Simulation summary

PET-OMAD-S (machine-learned potential) gives Al4As3Sb [I-42m] an energy of formation of -0.3 eV/atom.

DFT (PBEsol) predicts that Al2AsSb [P-4m2] (-1% biaxial strain in the (001) plane) has a strain normal to the (001) plane of 0.989 %.

DFT (r2SCAN) gives Ru4AlSi3 [Im-3m] a density of states within about 0.4 eV of the Fermi level of 0.201 states/eV per atom.

MACE-MPA-0 (machine-learned potential) predicts that TiRhCuAl [P4mm] has a volume of 14 Å³/atom.

DFT (PBEsol) predicts that 3R-calcium disilicide [R-3m] (-1.2% axial strain in the [11-20] direction) has a volume of 22 Å³/atom. In the lab, unstrained CaSi2 (P-3m1) shows a volume of 22.25 Å³/atom (diffraction).

PET-OMAD-S (machine-learned potential) predicts that SnZrSe4 [I-4] has a lowest optical phonon at the zone centre (negative if imaginary) of 44.12 cm⁻¹.

PET-OMAD-S (machine-learned potential) predicts that Al4As3P [P-43m] has an energy of formation of -0.5 eV/atom.

DFT (PBEsol) gives zinc-blende silicon carbide (P = 3 GPa) a theoretical band gap of 1.2 eV. In experiments on SiC (β (cubic, 3C), F-43m) at ambient pressure, the band gap is 2.3 eV.

DFT (PBEsol) gives CaCd [R-3m] a lattice constant a of 5.336 Å, a lattice constant c of 6.520 Å, a density of 4.726 g/cm³, a mean distance to the nearest neighbour of 3.260 Å and a mean distance from Cd to its 8 nearest neighbours of 3.265 Å.

HSE06@PBE predicts that AlBN2 [P-4m2] (+3% shear deformation between [001] and [100]) has a theoretical smallest direct gap of 4.501 eV.

r2SCAN+rVV10 gives sodium bromide [Fm-3m] (constrained to the AgBr lattice) a theoretical band gap of 5.3 eV. When unstrained NaBr (NaCl structure, Fm-3m) is measured, the band gap is 7.5 eV (approximate value).

PET-OMAD-S (machine-learned potential) predicts that Lu3TiN4 [Pm-3m] has a volume of 12 Å³/atom.